When monoclinic sodium orthotantalate in C2/m is calculated with LDA, the volume is 11 Å³/atom.
We ran r²SCAN on rhombohedral Sr2AuAs in R-3m and found that its lowest optical phonon at the zone centre (negative if imaginary) is 60.52 cm⁻¹.
When B2 ruthenium aluminide (+3% shear strain between [001] and [110]) is calculated with HSEsol, the theoretical band gap is 0.0 eV. As measured, unstrained RuAl (Pm-3m) has a band gap of 0 eV (metallic, no gap).
We ran PET-OMat-S (machine-learned potential) on monoclinic In4AsPSb2 in Cm and found that its volume is 32 Å³/atom.
When tetragonal In2ScTi5Ag4 in I4/mmm is calculated with SevenNet-0 (machine-learned potential), the bulk modulus is 93 GPa.
We ran r²SCAN on tetragonal NbTi2Mo5 in I4/mmm (on the lattice of NbW2Mo5) and found that its resistivity at 300 K is 12 μΩ cm.
When tetragonal K2AlH5 in P4/mmm is calculated with WC, the theoretical band gap is 2.3 eV.
We ran LDA+U on rhombohedral strontium hexafluorotitanate in R-3m and found that its volume is 12 Å³/atom.
We ran HSE06 on rhombohedral AuFeO2 in R-3m and found that its magnetic moment is 1.2 μB/atom.
We ran MS2 on orthorhombic Mg2In2I3BrCl2 in Fmmm and found that its electron effective mass is 0.29 m_e.
When hexagonal HgZn2S3 in P6_3mc is calculated with LDA, the formation energy is -0.7 eV/atom.
We ran HISS on ZrPdNiSi2 in I-4m2 and found that its theoretical band gap is 0.0 eV.
When tetragonal sodium bromide in P4_2/mnm is calculated with WC, the theoretical band gap is 4.3 eV. Experiment gives NaBr (NaCl structure, Fm-3m) a band gap of 7.5 eV (approximate value).
We ran vdW-DF2 on hexagonal Zr3NiAuCuAl3 in P-6 and found that its theoretical band gap is 0.0 eV.
We ran GGA-PBEsol on orthorhombic Cu3RhAl4 in Cmmm (remark: without LO-TO splitting) and found that its highest zone-center phonon is 339 cm-1.
We ran HSE06 on monoclinic Na2ScPS4 in P2/m and found that its theoretical band gap is 1.7 eV.
When Co2RuSi2 in I4/mmm (-1% biaxial strain in the (001) plane) is calculated with GGA-PBEsol (remark: without LO-TO splitting), the highest zone-center phonon is 528 cm-1.
We ran SevenNet-l3i5 (machine-learned potential) on orthorhombic V2Ru2Pt3Au in Fmmm (remark: doubtful: the cell and its end members may not have kept one structure) and found that its energy of mixing from VRuPt2 and VRuAu2 in the P4/mmm structure is 0.808 meV/atom.
We ran r2SCAN+SOC on monoclinic HfZrPtS6 in Cm (remark: doubtful: it includes the strain energy of another functional's geometry) and found that its formation energy is -1.3 eV/atom.
We ran r2SCAN+SOC on rhombohedral CaIn2SnO6 in R3 (at 3 GPa) and found that its volume is 13 Å³/atom.
We ran r²SCAN on Ta2Nb2W4B3C in Cm and found that its density of states within about 0.4 eV of the Fermi level is 0.366 states/eV per atom, its highest zone-centre vibration of the computed cell is 745.7 cm⁻¹ and its energy of mixing from TaNbW2C2 and TaNbW2B2 in the Pm structure is -0.657 meV/atom.
When monoclinic BaCaSr2Au8 in C2/m is calculated with AM05, the density of states within about 0.4 eV of the Fermi level is 0.356 states/eV per atom.
We ran HSE06 on monoclinic Cd3Hg3Se2S4 in Cm (remark: without LO-TO splitting) and found that its highest zone-center phonon is 282 cm-1.
We ran MACE-MPA-0 (machine-learned potential) on tetragonal NiInSn in I4/mmm and found that its bulk modulus is 69 GPa.